Computed values

MgPb₄S₅ (space group R3̄m) was studied in HSE, where its electron effective mass equals 0.27 m_e.
Within mBJ, KRb₃Cl₄F₄ (space group Amm2) is found to have a calculated smallest direct gap of 4.344 eV.
Within r²SCAN, monoclinic Cu₂SiS₃ (space group Cc) (+3.6% uniaxial strain along [001], other dimensions held) is found to have a lowest optical phonon at the zone centre (negative if imaginary) of 70.57 cm⁻¹.
SnGe₇Si₄ (space group P3m1) was studied in HSE, where its calculated smallest direct gap equals 0.232 eV.
Within SevenNet-l3i5 (machine-learned potential), BaRu2BP (space group I4mm) is found to have a bulk modulus of 90 GPa.
Within BEEF-vdW, NiSi (space group Pmmn) (+3% shear strain between [010] and [100]) is found to have a density of states within about 0.2 eV of the Fermi level of 0.300 states/eV per atom, a mean Fermi velocity of 5.688 10⁵ m/s, an energy relative to the unstrained cell of 3.927 meV/atom and a shear stress of 3.575 GPa.
CaPbScIn (space group F-43m) was studied in GGA-PBEsol (remark: without LO-TO splitting), where its highest zone-center phonon equals 181 cm-1.
SnB2TiO6 (space group R-3) (-1.6% biaxial strain in the (11-20) plane) was studied in MACE-MPA-0 (machine-learned potential), where its volume equals 11.2 Å³/atom.
Within GGA-PBEsol, HfZrRe4 (space group F-43m) is found to have a bulk modulus of 273 GPa.
ZnTlAlS₃Te (space group P1) was studied in GGA-PBEsol (remark: doubtful), where its mean electronic relative permittivity equals 9.855 and its long-wavelength refractive index (mean over directions) equals 3.139.
Hg₂Mg₂STe₂Se (space group Amm2) was studied in rSCAN, where its volume equals 30.1 Å³/atom.
ZrRh₂Cu (space group P4/mmm) was studied in r²SCAN, where its formation energy equals -0.65 eV/atom.
Within GGA-PBEsol, NiPd5GeSi2 (space group Amm2) is found to have a resistivity at 300 K of 19.5 μΩ cm.
CdInPS (space group R3m) (+1.2% uniaxial strain along [0001]) was studied in GGA-PBEsol, where its volume equals 25.2 Å³/atom.
Y₂ScZn₃ (space group P4/mmm) was studied in r²SCAN, where its density of states within about 0.2 eV of the Fermi level equals 0.869 states/eV per atom, its Drude plasma energy (mean over directions) equals 4.074 eV, its Drude plasma energy (in the basal plane) equals 4.329 eV, its Drude plasma energy (along c) equals 3.511 eV, its resistivity times mean free path, ρλ (mean over directions) equals 12.38 10⁻¹⁶ Ω m² and its resistivity times mean free path, ρλ (in the basal plane) equals 11.23 10⁻¹⁶ Ω m².
ZrVW (space group Imma) was studied in LDA, where its density of states within about 0.2 eV of the Fermi level equals 1.190 states/eV per atom.
ordered Ge₀.₂₅Si₀.₇₅ (space group P2/m) (-1.5% biaxial strain in the (010) plane) was studied in optB88-vdW (remark: without LO-TO splitting), where its highest zone-center phonon equals 504 cm-1. When Ge0.25Si0.75 (diamond-type random alloy, Fd-3m) is measured, the highest zone-centre phonon is 502 cm⁻¹ (film, 300 K, Raman scattering).
Within HSE, HfRhPdSn (space group F4̄3m) is found to have a lowest optical phonon at the zone centre (negative if imaginary) of 51.08 cm⁻¹.
Ba₂AuP (space group R3̄m) was studied in GGA-PBEsol, where its shear modulus (Hill average) equals 14.88 GPa, its Young's modulus (Hill average) equals 38.29 GPa, its energy relative to the Fm-3m structure equals 60.10 meV/atom, its Poisson's ratio (Hill average) equals 0.286 and its longitudinal speed of sound in a polycrystal equals 2.886 km/s.
Ga₂Se₂S (space group Cm) was studied in HSE06+D3(BJ), where its volume equals 21.3 Å³/atom.
HfNb (space group Fd3̄m) was studied in r²SCAN, where its density equals 11.35 g/cm³, its mean distance to the nearest neighbour equals 2.955 Å, its lattice constant a equals 6.824 Å and its mean distance from the Hf site to its 8 nearest neighbours equals 2.955 Å.
HgSc₄As₄Se (space group R3m) (-1.5% uniaxial strain along [11-20]) was studied in GGA-PBEsol (remark: without LO-TO splitting), where its highest zone-center phonon equals 297 cm-1.
ScSbNi₂O₆ (space group R3) was studied in HSE (remark: not the ground state), where its largest spin moment on one atom equals 1.743 μB. In experiments on ScSbNi2O6 (R3), the ordered moment is 1.72 μB (for Ni, 4 K, neutron powder diffraction).
Y2VAsO8 (space group I-4m2) was studied in r2SCAN+D3(BJ)-ATM (remark: doubtful: it includes the strain energy of another functional's geometry), where its formation energy equals -2.99 eV/atom.
Within rVV10, InGa₃Te₂Se₂ (space group R3m) (-1% biaxial strain in the (0001) plane) is found to have a volume of 29.4 Å³/atom.
NaAlGeO4 (space group I-4) (on the lattice of NaGaGeO4) was studied in GGA-PBEsol, where its lowest optical phonon at the zone centre (negative if imaginary) equals 117.2 cm⁻¹, its mean electronic relative permittivity equals 2.648, its long-wavelength refractive index (mean over directions) equals 1.627 and its birefringence (extraordinary less ordinary index) equals 0.012.
BaTiMnSb2O (space group Pmmm) was studied in PBEsol+DMFT, where its calculated band gap equals 0.00 eV.
Within OFR2, NaMoCl6 (space group R-3) (+2% uniaxial strain along [0001]) is found to have a volume of 24.1 Å³/atom.
Within HSEsol, ordered PbSi₀.₂₅Ge₀.₇₅ (space group R3m) is found to have a density of states within about 0.2 eV of the Fermi level of 0.283 states/eV per atom.
Within MACE-MPA-0 (machine-learned potential), YCuZn (space group C2/m) is found to have a volume of 19.1 Å³/atom.
CeCuGe (space group P63/mmc) was studied in GAM (remark: doubtful: it relaxed to a cell whose proportions differ from the given one's by over 8%), where its formation energy equals -0.43 eV/atom.
Within HSE, KScTe₂ (space group P6₃/mmc) is found to have a formation energy of -1.45 eV/atom.